Calculated properties

Calculations on AcS in Fm-3m, no. 225 with PBE yield a net magnetic moment of 0.0 μB/atom.

With vdW-DF-cx, we obtain for Tl2WSe4 in C222, no. 21 a volume of 29 Å³/atom.

With r²SCAN, we obtain for NaGdS2 in C2/m, no. 12 (remark: the magnetic order is undecided) a largest atomic moment of 6.97 μB, a magnetisation of 0.30 T and a lead of parallel spins over the best other order of -3 meV per magnetic atom. Experiment gives NaGdS2 (R-3m) a saturation moment per atom of 1.8 μB (powder, 0.5 K, SQUID magnetometry).

With our DFT code (PBEsol), we obtain for TiN: the TiN(001) surface with 2 Al added and 1 N removed, structure d8bbed an energy from the start of 0.43 eV.

Calculations on ReOs in Pmma with PBE yield a net magnetic moment of 0.0 μB/atom.

Calculations on a (001) slab of DyZrSb in I4/mmm, no. 139 with RPBE yield a barrier to splitting adsorbed NH3 in RPBE of 1.20 eV, a barrier to splitting gaseous NH3 in RPBE of 0.60 eV, an energy of NH3's fragments side by side in RPBE of -0.74 eV, a transition-state energy for splitting NH3 in RPBE of 0.60 eV and an adsorption energy of whole NH3 in RPBE of -0.61 eV.

With r²SCAN+rVV10, we obtain for KLuSnO4 in Pmc21 a density of 6.98 g/cm³, an energy above competing phases of -1 meV/atom and a cohesive energy of 5.55 eV/atom.

Calculations on SnS, doped with 10^18.15 cm⁻³ Na, grown at 700 °C with anion share 1 and 10^−2.5 bar of hydrogen, annealed at 275 °C with VASP (PBEsol with hybrid band edges) (remark: hydrogen from H2 or its compound with the anion, whichever gives it the lower chemical potential) yield a log10 of the holes per cm³ of 19.87 and a log10 of the compensating charge per cm³ of 14.65.